crystal & space group & system & functional & remark & result & measured \\
\hline
TaCl5 & C2/m & - & r2SCAN+rVV10 & - & enthalpy of formation -1.65 eV/atom & formation enthalpy = -205.05 kcal/mol (298 K, chlorination calorimetry) \\
hübnerite (MnWO₄) & - & - & BLYP & - & spin magnetic moment of Mn 4.00 μB & ordered moment = 4.6 μB (for Mn, at a low temperature, by neutron powder diffraction, on a polycrystal) \\
Ba₃ZnSb₂O₉ & P6₃/mmc & - & HSE06+D3 & of the electrons alone, at long wavelengths & index of refraction (n) 1.94; birefringence 0.0287 & - \\
TlHgCl3 & Pnma & - & RPBE & it relaxed far from the starting structure & enthalpy of formation -0.79 eV/atom & - \\
monazite-type LaVO₄ & - & - & HSE06+D3 & - & lattice constant a 6.655 Å; b 7.212 Å; c lattice constant 8.313 Å; angle β between lattice vectors a and c 125.77 ° & b = 7.283 Å (powder XRD at ambient pressure, on the paper's own axes) \\
natrotantite (Na₂Ta₄O₁₁) & - & - & revTPSS & - & calculated minimum direct band gap 3.74 eV & smallest direct gap = 4.5 eV (powder, UV-vis diffuse reflectance) \\
BaTi4O9 & Pmmn & - & PBE+D3 & - & lattice constant a 3.790 Å; b 14.574 Å; c lattice constant 6.332 Å & a = 3.794, b = 14.527, c = 6.293 Å (on the paper's own axes) \\
D024 TiPd₃ & - & - & rVV10 & - & volume 15.4 A^3/atom & TiPd3 (Pm-3m): volume = 13.94 Å³/atom (diffraction) \\
K₂WO₄ & C2/m & - & r2SCAN+rVV10, corrected for spin-orbit coupling & - & enthalpy of formation -2.38 eV/atom & formation enthalpy = -1582 kJ/mol (298.15 K, assessed thermochemical value) \\
CsSmGeSe4 & P212121 & - & revPBE+D3 & - & volume 30.7 A^3/atom & volume = 31.04 Å³/atom (298 K, diffraction) \\
Cr3Si-type V₃Ge & - & - & HSEsol & - & lattice constant a 4.699 Å & a = 4.775 Å (diffraction) \\
CaAlSiN₃ & Cc & - & OFR2 & - & lattice constant a 9.861 Å; b 5.654 Å; c lattice constant 5.040 Å; angle β between lattice vectors a and c 90.14 ° & - \\
Pd3P2S8 & P-3m1 & - & DFT-HSE06 & - & lattice constant a 7.221 Å; c lattice constant 7.517 Å & a = 6.836, c = 7.239 Å (diffraction) \\
CdI2-type HfTe₂ & - & - & PBE0 & - & enthalpy of formation -1.02 eV/atom & - \\
ErVO₄ & I4₁/amd & - & r2SCANh & - & polycrystalline shear modulus G 59.0 GPa; isotropic modulus of elasticity E 157 GPa; ν_iso 0.330; elastic stiffness constant C11 280 GPa; elastic stiffness constant C12 55.3 GPa; elastic stiffness constant C13 95.3 GPa & C11 = 256.6 GPa (Brillouin scattering), C12 = 53 GPa (Brillouin scattering), C13 = 79 GPa (Brillouin scattering) \\
rock-salt VO & - & on the r2SCAN+U structure & G0W0@r2SCAN+U with spin-orbit coupling & - & calculated E_g 2.83 eV & - \\
V₂CAs MAX phase & - & - & DFT-PBEsol & - & volume 11.5 A^3/atom & - \\
δ-TiN & - & - & BEEF-vdW & the same as without the splitting, since it is a metal in BEEF-vdW & highest zone-centre mode frequency (LO/TO splitting included) 504 cm^-1 & - \\
cubic BaZrO3 & Pm-3m & - & revPBE & - & volume 15.4 A^3/atom & volume = 14.73 Å³/atom (diffraction) \\
KCN & Pmmn & - & rVV10 & - & volume 21.8 A^3/atom & - \\
Na₃WO₄Cl & P4/nmm & - & revPBE+D3 & D3 may have made this false & calculated minimum direct band gap 4.88 eV & - \\
CoSb₂O₆ & P4₂/mnm & - & HSE06+D3 & D3 may have made this false & calculated minimum direct band gap 2.10 eV & optical gap = 1.82 eV (powder, UV-visible spectroscopy) \\
BaMnO₃ & P6₃mc & - & PBE0 & in its own antiferromagnetic order & net magnetic moment μ 0.00 μB per atom & - \\
cubic RbMnF₃ & - & on the r2SCAN+D3 structure & DFT-HSE06 & on the structure from r²SCAN+D3, of the electrons alone, at long wavelengths & index of refraction (n) 1.51; birefringence 0.000 & refractive index = 1.483 (powder, at 589 nm, grain immersion) \\
YAB (YAl₃(BO₃)₄) & R32 & - & vdW-DF3-opt2 & - & polycrystalline shear modulus G 82.1 GPa; isotropic modulus of elasticity E 216 GPa; ν_iso 0.316; elastic stiffness constant C11 391 GPa; elastic stiffness constant C12 206 GPa; elastic stiffness constant C13 95.6 GPa & C11 = 404.7 GPa (295 K, ultrasonic pulse-echo), C12 = 211.4 GPa (295 K, ultrasonic pulse-echo), C13 = 97.5 GPa (295 K, ultrasonic pulse-echo) \\
MnSn₂ & I4/mcm & - & MS2 & - & volume 20.0 A^3/atom & volume = 20.13 Å³/atom (diffraction) \\
cubic Rb₂TeI₆ & - & on the r2SCAN+rVV10 structure & DD-r2SCANH with spin-orbit coupling & - & calculated minimum direct band gap 2.27 eV & - \\
Th₂Se₅ & Pbcn & - & DFT-HSE06 & - & calculated minimum direct band gap 1.54 eV & - \\
ilmenite-type MgSiO₃ & - & - & rev-vdW-DF2 & - & enthalpy of formation -2.88 eV/atom & formation enthalpy = -3.0875 eV/atom (ilmenite, 298 K) \\
chalcopyrite ZnSnAs₂ & - & - & r2SCAN+D4 & - & bulk modulus B_0 64 GPa & - \\
CoS2 & Pa-3 & - & vdW-DF-cx & - & spin magnetic moment of Co 0.81 μB & ordered moment = 0.85 μB (for Co, neutron diffraction) \\
HfRh3 & Pm-3m & - & BEEF-vdW & - & volume 15.5 A^3/atom & volume = 14.96 Å³/atom (diffraction) \\